DFT results

Within PBEsol+D3(BJ), orthorhombic KNa<sub>2</sub>P in Pmmn is found to have a theoretical smallest valence-to-conduction band gap at the same k-point of 0.249 eV.
hexagonal Mn<sub>3</sub>Ga in P6<sub>3</sub>/mmc was studied in DFT (PBEsol) (remark: not the ground state), where its atomic volume equals 11.3 Å^3/atom.
A neutral Mo monovacancy (site 3 of 3) in orthorhombic Ta<sub>6</sub>Mo<sub>5</sub>Co in Immm (24-atom cell, from the pure elements) was studied in N12 (remark: doubtful: it includes the strain energy of another functional's geometry), where its formation enthalpy equals 3.13 eV.
Within hybrid DFT (HSE06), the (001) surface plane of tetragonal CaNi<sub>4</sub>Sn<sub>6</sub> in I-42m (14.0 Å film) is found to have a theoretical VBM–CBM gap of 0.00 eV.
La4Rh4InGa in C2/m was studied in DFT (PBEsol), where its formation energy per atom equals -0.72 eV/atom.
hexagonal Ca<sub>2</sub>PtGe<sub>3</sub> in P6/mmm was studied in DFT (r2SCAN), where its unit-cell parameter a equals 8.456 angstrom and its c-axis lattice parameter equals 4.225 angstrom. Experimentally, it has a = 8.45, c = 4.23 Å.
A thin film exposing the (110) face of Zr<sub>2</sub>MnRh (about 11 Å thick, with Ni for the outermost Mn) was studied in DFT (PBEsol), where its N(E) within ~0.2 eV of E<sub>F</sub> equals 0.559 states/eV per atom.
tetragonal Co<sub>4</sub>Ni<sub>2</sub>Zn<sub>2</sub>C in P4/mmm was studied in optPBE-vdW, where its net magnetic moment μ equals 0.42 μB/atom.
A sheet of HRhS2 in Pmn21 (3 layers) was studied in TM, where its valence band maximum below the vacuum level equals 5.35 eV.
Within hybrid DFT (HSE06), Co2Ni3Pt5Cu6 in P1 (remark: doubtful: it includes the strain energy of another functional's geometry) is found to have a formation energy per atom of -0.15 eV/atom.
Within SevenNet-0 (machine-learned potential), monoclinic Mg<sub>2</sub>V<sub>2</sub>O<sub>7</sub> in C2/m is found to have a modulus of rigidity (Hill average) of 34.26 GPa, a Young's modulus (Voigt–Reuss–Hill average) of 91.85 GPa, a Poisson's ratio ν<sub>H</sub> in the Hill approximation of 0.341, a longitudinal acoustic velocity (polycrystalline average) of 6.716 km/s, a polycrystalline transverse sound velocity of 3.302 km/s and a Debye temperature (elastic) of 474.3 K.
Within hybrid DFT (HSE06), monoclinic Sc<sub>2</sub>IrNi<sub>2</sub>Pt in C2/m is found to have an atomic volume of 15.1 Å^3/atom.
Within r2SCAN+SOC, trigonal SrMgZn<sub>2</sub>Ge<sub>2</sub> in P-3m1 is found to have a N(E) within ~0.2 eV of E<sub>F</sub> of 0.118 states/eV per atom.
A thin film exposing the (110) face of Ca<sub>3</sub>SnSe<sub>4</sub> (about 12 Å thick ({100} on the underlying cubic axes)) was studied in hybrid DFT (HSE06), where its theoretical smallest valence-to-conduction band gap at the same k-point equals 1.776 eV.
tetragonal Y<sub>5</sub>Ru<sub>4</sub>Ni in P4/mmm was studied in HISS, where its theoretical VBM–CBM gap equals 0.00 eV.
Ag at the Mg position in tetragonal Mg<sub>2</sub>Rh in I4/mcm (1 in 16) was studied in r2SCAN+SOC, where its substitution energy E<sub>sub</sub> equals 0.99 eV.
tetragonal TiPt<sub>12</sub>Sn<sub>3</sub> in P4/mmm was studied in DFT (r2SCAN), where its unit-cell parameter a equals 3.993 angstrom and its c-axis lattice parameter equals 16.06 angstrom.
Within DFT (PBEsol), Cu4Zn2SiGeSe6Te2 in Pm is found to have an atomic volume of 22.3 Å^3/atom.
S at the C position in rock-salt NbC in Fm-3m (1 in 27) was studied in MS-B86bl (remark: doubtful: it includes the strain energy of another functional's geometry), where its substitution energy E<sub>sub</sub> equals 0.83 eV.
The (100) surface of Zr2Nb in P4/nmm (8.3 Å film) was studied in optPBE-vdW, where its electron work function equals 3.52 eV.
Ge at the Al position in cubic ordered Zr<sub>3</sub>In<sub>0.5</sub>Al<sub>0.5</sub> in Pm-3 (1 in 4) was studied in r2SCAN+D3(BJ)-ATM+SOC, where its N(E) within ~0.4 eV of E<sub>F</sub> equals 1.066 states/eV per atom.
The (11-20) surface plane of rhombohedral ordered Cd<sub>0.75</sub>Hg<sub>0.25</sub>S<sub>0.5</sub>Se<sub>0.5</sub> in R3m (8.4 Å film) was studied in hybrid DFT (HSE06), where its nearest-neighbor distance averaged over all atoms equals 2.530 angstrom, its slab thickness between the outermost nuclei equals 6.990 angstrom and its separation of the closest pair of atoms equals 2.475 angstrom.
A sheet of Ga2SeS in Cm (1 layer) was studied in TASK (remark: doubtful), where its EA equals 2.89 eV.
K2TeBr4I2 in I4/m was studied in sX-LDA, where its theoretical maximum gap around the Fermi energy equals 2.115 eV and its theoretical highest occupied to lowest unoccupied eigenvalue gap equals 2.115 eV.
trigonal La<sub>3</sub>BiSe<sub>2</sub> in P-3m1 was studied in WC, where its N(E) within ~0.4 eV of E<sub>F</sub> equals 0.527 states/eV per atom.
Ni at the Co position in hexagonal Ta<sub>9</sub>Co<sub>2</sub>S<sub>6</sub> in P-62m (1 in 4) was studied in hybrid DFT (HSE06), where its substitution energy E<sub>sub</sub> equals -0.73 eV.
Within DFT (PBEsol), the (010) surface of Zr2TiN2 in C2/m (6.9 Å film) is found to have a specific surface energy of 1.78 J m⁻².
Within DFT (r2SCAN), the (010) surface of Pd2In in Pnma (8.4 Å film) is found to have a specific surface energy of 1.34 J m⁻².
rhombohedral Ga<sub>3</sub>N<sub>2</sub>P in R3 was studied in evGW@r2SCAN, where its theoretical maximum gap around the Fermi energy equals 1.031 eV and its theoretical highest occupied to lowest unoccupied eigenvalue gap equals 1.031 eV.
Within hybrid DFT (HSE06), a neutral Zn-on-Pd antisite (next to 8 Pd and 4 Zn) in orthorhombic Pd<sub>8</sub>Zn<sub>2</sub>As in Immm (33-atom cell, from the pure elements) (remark: doubtful: it includes the strain energy of another functional's geometry) is found to have a formation enthalpy of -0.74 eV.
A neutral F monovacancy in trigonal ordered K<sub>1.5</sub>Na<sub>0.5</sub>PO<sub>3</sub>F in P-3m1 (42-atom cell, from the pure elements) was studied in hybrid DFT (HSE06), where its formation enthalpy equals 5.55 eV.
Within PET-OMat-S (machine-learned potential), the (100) SnAg₂BeS₄ surface in I-42m, no. 121 (film 7.9 angstroms in thickness) is found to have a specific surface energy of 0.65 J m⁻².